La3Re2O10 in C2/m, (001) plane strained biaxially by -1.5%
functional: PBE
cell parameter a: 7.823 angstrom
b: 7.751 angstrom
c lattice constant: 7.344 angstrom
mass density: 7.769 g/cm³
mean NN distance: 2.034 angstrom
smallest first-neighbour distance of oxygen: 1.886 angstrom
measured: La3Re2O10 (C2/m): a = 7.901, b = 7.866, c = 7.115 Å (structure determination, on the paper's own axes)

TaMoN2 in P-3m1
functional: PBE
cell parameter a: 2.892 angstrom
c lattice constant: 5.784 angstrom
mass density: 12.09 g/cm³
mean NN distance: 2.205 angstrom

Er6Co2In in Immm
functional: PBE
cell parameter a: 9.329 angstrom
b: 9.507 angstrom
c lattice constant: 9.902 angstrom

Sr2BN2Br in R-3m
functional: PBEsol
cell parameter a: 4.085 angstrom
c lattice constant: 26.44 angstrom
mass density: 3.832 g/cm³
mean NN distance: 2.048 angstrom
smallest first-neighbour distance of bromine: 3.255 angstrom
longest Br–neighbour distance in the first coordination sphere: 3.255 angstrom
measured: a = 4.117 Å (powder X-ray diffraction); Sr2BN2Br (trigonal): density = 3.77 g/cm³ (X-ray density)

γ-Nb4N3, (001) plane strained biaxially by -2.4%
functional: LDA
cell parameter a: 4.217 angstrom
c lattice constant: 8.603 angstrom
mass density: 8.980 g/cm³
mean NN distance: 2.109 angstrom
smallest first-neighbour distance of nitrogen: 2.109 angstrom
longest N–neighbour distance in the first coordination sphere: 2.154 angstrom
measured: unstrained Nb4N3 (γ, I4/mmm): a = 4.386, c = 8.683 Å; unstrained NbN0.75 (alloy, γ, I4/mmm): density = 8.32 g/cm³ (pycnometric)

WMoReS6, sheet, -2.4% uniaxial strain in its plane, at right angles to a shortest lattice vector
functional: r2SCAN
cell parameter a: 3.264 angstrom
b: 16.39 angstrom
mean NN distance: 2.384 angstrom
geometric thickness (center to center of the outermost atoms): 3.083 angstrom
smallest first-neighbour distance of tungsten: 2.390 angstrom
longest W–neighbour distance in the first coordination sphere: 2.416 angstrom

TaVCr2Co2 in Amm2
functional: PBE
cell parameter a: 7.905 angstrom
b: 4.739 angstrom
c lattice constant: 8.058 angstrom

La3Ag in P63/mmc, at 1 GPa
functional: PBEsol
cell parameter a: 7.104 angstrom
c lattice constant: 5.161 angstrom
mass density: 7.723 g/cm³
mean NN distance: 3.217 angstrom
smallest first-neighbour distance of silver: 3.217 angstrom
longest Ag–neighbour distance in the first coordination sphere: 3.554 angstrom

Ti4NbN5 in I4/m, (001) plane strained biaxially by -1.5%
functional: r2SCAN
cell parameter a: 6.659 angstrom
c lattice constant: 4.310 angstrom
mass density: 6.157 g/cm³
mean NN distance: 2.084 angstrom
smallest first-neighbour distance of titanium: 2.068 angstrom
longest Ti–neighbour distance in the first coordination sphere: 2.155 angstrom

Mg2CdZn2Te5 in Imm2, (010) plane strained biaxially by +0.75%
functional: r2SCAN
cell parameter a: 4.502 angstrom
b: 4.446 angstrom
c lattice constant: 32.16 angstrom
mass density: 4.796 g/cm³
mean NN distance: 2.738 angstrom
smallest first-neighbour distance of tellurium: 2.678 angstrom

Ta5Al2C3 in R-3m
functional: PBE
cell parameter a: 3.100 angstrom
c lattice constant: 49.87 angstrom
mass density: 11.94 g/cm³
mean NN distance: 2.327 angstrom
smallest first-neighbour distance of carbon: 2.183 angstrom
longest C–neighbour distance in the first coordination sphere: 2.223 angstrom

InGaN2 in P63mc, 4 GPa
functional: PBEsol
cell parameter a: 3.264 angstrom
c lattice constant: 10.60 angstrom
mass density: 7.218 g/cm³
mean NN distance: 1.966 angstrom
smallest first-neighbour distance of gallium: 1.872 angstrom
longest Ga–neighbour distance in the first coordination sphere: 2.030 angstrom